DFT results

crystal, symmetry, case, functional, remark, result, measured
Sn2S3Se, "Cm, no. 8", "two-dimensional crystal, thickness of 2 layers", HSE, -, calculated energy band gap 1.73 eV, -
HfZrC2 (10-10), "R-3m, no. 166", d_slab = 5.7 Å, GGA-PBEsol, -, E_vac − EF 3.97 eV, -
AlScN2 (110), "P4/mmm, no. 123", d_slab = 12.9 Å, SevenNet-l3i5 (machine-learned potential), -, surface energy σ 0.83 J/m^2, -
ReMo3S8, "Pmm2, no. 25", "molybdenum-site bismuth (Bi_Mo) (site 1 of 3), 1 out of 6", PBE+D3(BJ), -, N(E) within ~0.4 eV of EF 0.413 states/eV per atom, -
Ga3PAs2 (100), "Imm2, no. 44", d_slab = 7.9 Å, GGA-PBEsol, -, surface energy σ 0.73 J/m^2, -
InNaSe2, "R-3m, no. 166", "selenium-site phosphorus (P_Se), 1 out of 14", RPBE, -, total spin magnetic moment of the cell 1 Bohr magnetons; maximum spin magnetic moment on a single atom 0.247 Bohr magnetons, -
α-Ge3N4, -, "neutral nitrogen vacancy (V_N) (site 4 of 4), supercell size: 28 atoms", GGA-PBEsol, "doubtful: the moment doesn't fit the electron count, so bands are partly filled on this k-mesh", total spin magnetic moment of the cell 0.551 Bohr magnetons; maximum spin magnetic moment on a single atom 0.067 Bohr magnetons, -
Sb3GaSeS3Te2, "Cm, no. 8", -, r2SCAN+D3(BJ), -, mass density 5.372 g/cm³; average nearest-neighbour interatomic distance 2.623 Å; a-axis lattice constant 18.80 Å; b lattice parameter 3.941 Å; unit-cell parameter c 7.266 Å; lattice angle β of the conventional cell 96.35 °, -
W2SeTe3, Pm, "Nb substituting for W (site 2 of 4), 12.5% Nb", PBE+D3(BJ), -, N(E) within ~0.4 eV of EF 0.326 states/eV per atom, -
GaInTe2 (11-20), "R-3m, no. 166", d_slab = 8.5 Å, vdW-DF-cx, -, E_vac − EF 4.63 eV, -
Li4GeS3O, "Cmc21, no. 36", -, GGA-PBE, -, electron effective mass 0.83 m_e, -
WSSe, "C2/m, no. 12", -, HSE06@PBE, -, calculated energy band gap 1.28 eV, "WSSe (P3m1): optical gap 1.89 eV (film, 1 layer, 4 K, reflectance contrast and photoluminescence)"
Zn2MgO3, "P3m1, no. 156", "neutral antisite zinc on the magnesium sublattice (Zn_Mg) (site 2 of 2), supercell size: 36 atoms", GGA-PBE, -, calculated max. energy gap near EF 1.120 eV; calculated electronic gap between occupied and empty levels 1.120 eV, "Zn2MgO3 (alloy, P63mc): band gap 3.99 eV (film, optical transmission)"
GaBP2, P3m1, -, SCAN, -, calculated energy band gap 0.58 eV, -
In2AlP2As, P3m1, "(11-20) surface, 8.3 Å film", HSEsol, -, electron affinity 3.79 eV, -
Ge2S3Se, -, sheet, HSE, -, calculated max. energy gap near EF 0.937 eV; calculated electronic gap between occupied and empty levels 0.937 eV, -
Mg5S4Se (11-20), "R3m, no. 160", d_slab = 6.0 Å, PET-OMAD-S+D3(BJ) (machine-learned potential), -, surface energy σ 0.82 J/m^2, -
WNbS4, "Cm, no. 8", "two-dimensional crystal, thickness of 2 layers", PBE+D3(BJ), -, cleaving energy 0.63 J/m^2, -
TiZrO4 (010), "Pc, no. 7", d_slab = 14.9 Å, HSE, -, calculated energy band gap 4.70 eV, "bulk TiZrO4 (alloy, Pbcn): band gap 3.65 eV (diffuse reflectance at room temperature)"
AlCo2Ti (110), "P4/mmm, no. 123", d_slab = 6.2 Å, GGA-PBEsol, -, average nearest-neighbour interatomic distance 2.426 Å; film thickness (nucleus to nucleus) 4.294 Å; separation of the closest pair of atoms 2.348 Å, -
MgGeN2, R3m, "(11-20) surface, 9.6 Å film", HSE06@PBE, -, electron affinity 3.83 eV, -
Hf2TiSnS8, P2/m, "sheet, 2 layers", HSE, -, electron affinity 5.66 eV, -
LaSi2TaO8, "I-4m2, no. 119", -, GGA-PBEsol, -, lowest optical-branch frequency at the BZ center (negative for an imaginary mode) 86.95 cm⁻¹; average ε∞ 4.292, -
Ge3Si3N8, "P-6, no. 174", "neutral nitrogen vacancy (V_N) (next to 1 Ge and 2 Si), 28-atom supercell, referenced to the pure elements", LDA, doubtful: it includes the strain energy of another functional's geometry, E_f 5.24 eV, -
CuLi2S2, "P-4m2, no. 115", with -1.5% equibiaxial strain parallel to (001) in the ordered crystal's frame, PBE+D3(BJ), -, N(E) within ~0.4 eV of EF 0.482 states/eV per atom, -
purple plague (AuAl2), Fm-3m, -, GGA-PBE, -, a-axis lattice constant 6.057 Å; mass density 7.499 g/cm³; average nearest-neighbour interatomic distance 2.623 Å; separation of the closest pair of atoms 2.623 Å, "a = 5.997 Å (cF12), density 7.5 g/cm³ (C1)"
Hf2S3Se, "P3m1, no. 156", "neutral selenium vacancy (V_Se), 24-atom supercell, referenced to the pure elements", GGA-PBE, doubtful: it includes the strain energy of another functional's geometry, E_f 3.24 eV, -
ZrHfSe4, -, "neutral antisite hafnium on the zirconium sublattice (Hf_Zr) in a sheet, supercell size: 24 atoms", r²SCAN, -, thickness t measured between outermost atomic centres 3.116 Å; mean outward NN displacement Δr around the defect -0.024 Å; maximum host-atom displacement 0.025 Å, -
Sr3As4 (010), "Fdd2, no. 43", d_slab = 4.4 Å, HSE06@PBE, -, valence band maximum below the vacuum level 3.76 eV, -
AlZrC2, "P4/mmm, no. 123", -, LDA, -, cell volume per atom 11.2 Å^3/atom, -
Zn2CdMgO4, "P3m1, no. 156", "neutral interstitial cadmium (Cd_i), supercell size: 32 atoms", HSE06@PBE, -, calculated max. energy gap near EF 1.203 eV; calculated electronic gap between occupied and empty levels 0.853 eV, -
TaC, "P63mc, no. 186", "neutral tantalum vacancy (V_Ta) (site 2 of 2), supercell size: 32 atoms", GGA-PBE, -, N(E) within ~0.4 eV of EF 0.382 states/eV per atom, -